Simulation summary

We ran DFT (PBE) on monoclinic In$_{2}$YAlN$_{4}$ (space group Cm) and found that its lowest optical-branch frequency at the BZ center (negative for an imaginary mode) is 94.27 cm-1.
We ran BLYP on orthorhombic GeHfO$_{4}$ (space group Cmmm) and found that its heat of formation is -2.64 eV/atom.
When rhombohedral GeSiC$_{2}$ (space group R3m) (under biaxial strain of +0.5% in the (11-20) plane) is calculated with GFN1-xTB (tight binding), the volume per atom is 11.9 A^3/atom.
We ran rVV10 on Hg2SSe (space group Amm2) and found that its D$_{calc}$ is 8.561 g/cc, its mean nearest-neighbor separation is 2.726 angstrom, its length of lattice vector a is 3.892 angstrom, its length of lattice vector b is 3.796 angstrom, its c-axis lattice parameter is 13.45 angstrom and its mean distance between the mercury site and the 5 closest atoms is 2.842 angstrom.
We ran MACE-MPA-0 (machine-learned potential) on orthorhombic RuIrO$_{4}$ (space group Cmmm) and found that its volume per atom is 11.0 A^3/atom.
We ran DFT (PBE) on trigonal CoNi$_{2}$Si$_{6}$ (space group P-3m1) (under biaxial strain of -4.5% in the (0001) plane) and found that its density of states within about 0.2 eV of the Fermi energy is 0.187 states/eV per atom, its strain energy E$_{s}$ is 62.33 meV atom⁻¹ and its average in-plane normal stress (+ tensile, − compressive) is -18.02 GPa.
We ran DFT (PBE) on orthorhombic ZrAlB$_{4}$ (space group Pmmm) (under biaxial strain of -1% in the (001) plane) and found that its distance from zirconium to the furthest atom in its first coordination sphere is 2.478 angstrom and its out-of-plane strain normal to (001) is 0.412 %.
When hexagonal Li$_{6}$CuGa (space group P-6m2) is calculated with PET-OMAD-S (machine-learned potential), the B$_{0}$ is 24 GPa.
Experiment gives unstrained ZnTe (zinc blende, F-43m) a highest zone-centre phonon of 177 cm⁻¹ (single crystal, 300 K, off-resonance Raman). When zinc telluride (under biaxial strain of +0.8% in the (001) plane) is calculated with DFT (PBEsol) (remark: without LO-TO splitting), the top zone-centre optical mode is 180 cm-1.
When YSc2Al2N5 (space group R-3m) is calculated with MACE-MPA-0 (machine-learned potential), the lowest optical-branch frequency at the BZ center (negative for an imaginary mode) is 95.96 cm-1.
We ran DFT (PBE) on rhombohedral Ga$_{2}$Al$_{2}$Sb$_{3}$As (space group R3m) and found that its volume per atom is 28.5 A^3/atom.
When NiAs-type molybdenum mononitride (space group P6$_{3}$/mmc) (+3% uniaxial strain parallel to [11-20]) is calculated with vdW-DF-cx, the density of states within about 0.2 eV of the Fermi energy is 0.477 states/eV per atom and the Fermi velocity averaged over the Fermi surface is 6.768 10⁵ m/s.
We ran DFT (PBE) on PdPtSn2 (space group Pmn21) and found that its density of states within about 0.2 eV of the Fermi energy is 0.248 states/eV per atom.
When SiGe (space group Pmma) is calculated with optB88-vdW (remark: doubtful: it includes the strain energy of another functional's geometry), the energy relative to the ordered I212121 structure is 1.462 meV atom⁻¹.
In experiments on AlAs (zincblende, F-43m), the bulk modulus is 74 GPa. We ran PBE+D3(BJ) on wurtzite aluminium arsenide and found that its B$_{0}$ is 73 GPa.
When rhombohedral AgCuNiSn (space group R3m) (at a pressure of 5 GPa) is calculated with DFT (LDA), the density of states within about 0.2 eV of the Fermi energy is 0.411 states/eV per atom.
We ran TPSS on Sr2N (space group R-3m) (on the lattice of Ba2N) and found that its density of states within about 0.2 eV of the Fermi energy is 0.317 states/eV per atom and its Fermi velocity averaged over the Fermi surface is 4.912 10⁵ m/s.
We ran DFT (r2SCAN) on tetragonal HfZrGe$_{2}$O$_{8}$ (space group I-4) (remark: doubtful: it includes the strain energy of another functional's geometry) and found that its heat of formation is -2.81 eV/atom.
When orthorhombic SnTeO$_{4}$ (space group Cmmm) is calculated with DFT (PBE), the volume per atom is 13.6 A^3/atom.
When GaAlO3 (space group R3m) is calculated with PBE+D3(BJ), the volume per atom is 10.4 A^3/atom.
When SiSn (space group Pmm2) is calculated with DFT (r2SCAN), the heat of formation is 0.15 eV/atom.
We ran DFT (r2SCAN) on hexagonal LiAgSn (space group P6$_{3}$/mmc) and found that its density of states within about 0.2 eV of the Fermi energy is 0.289 states/eV per atom.
Experimentally, GaN (hexagonal) has a band gap of 3.51 eV (direct, extrapolated to 0 K). We ran GW (G0W0@PBE) on hexagonal gallium(III) nitride (space group P6$_{3}$/mmc) and found that its calculated energy band gap is 2.32 eV.
We ran LDA+SOC on TaZrCN (space group P3m1) (-1.2% uniaxial strain along [1-100]) and found that its density of states within about 0.2 eV of the Fermi energy is 0.687 states/eV per atom and its Fermi velocity averaged over the Fermi surface is 3.021 10⁵ m/s.